Q: What does HSE06@PBE give for a neutral hafnium self-interstitial (Hf(i)) in HfZrGe2O8 in I-4 (supercell of 24 atoms)?
A: The theoretical width of the largest electronic gap close to E_F is 2.298 eV and the theoretical energy gap between occupied and unoccupied states is 2.298 eV.

Q: What does PBEsol give for scandium-site titanium (TiSc) in Sc2O2S in P6_3/mmc (8.33% Ti doping) (remark: doubtful: the moment doesn't fit the electron count, so bands are partly filled on this k-mesh)?
A: The total spin magnetic moment of the cell is 0.877 Bohr magnetons and the largest on-site spin moment is 0.641 Bohr magnetons.

Q: What does PBE give for the (11-20) surface of MgZn3O4 in P3m1 (4.9 Å film)?
A: The theoretical lowest direct bandgap is 1.878 eV.
Measurements on Mg0.25Zn0.75O (alloy, wurtzite, P63mc) find a band gap of 3.8 eV (film, 300 K, optical absorption).

Q: What does PBE give for a neutral missing zinc atom (VZn) in Be3ZnO4 in I-42m (32-atom simulation cell, +0.5% equibiaxial strain parallel to (001))?
A: The total spin magnetic moment of the cell is 2 Bohr magnetons and the largest on-site spin moment is 0.288 Bohr magnetons.

Q: What does SCAN give for the (11-20) facet of AgCuGa2O4 in P-6m2 (6.0 Å thick film)?
A: The theoretical lowest direct bandgap is 0.735 eV.

Q: What does LDA give for the (1 1 0) facet of NbAs in I4_1md (3.6 Å thick film)?
A: The work function Φ is 4.55 eV.

Q: What does vdW-DF give for the (1 0 0) facet of La2Ni2In in P4/mbm (3.8 Å thick film)?
A: The average DOS within approximately ±0.2 eV of the Fermi level is 0.760 states/eV per atom.

Q: What does PBEsol give for iron-site iridium (IrFe) in loellingite FeAs2 (1 of 8 replaced)?
A: The total spin magnetic moment of the cell is 0.994 Bohr magnetons and the largest on-site spin moment is 0.441 Bohr magnetons.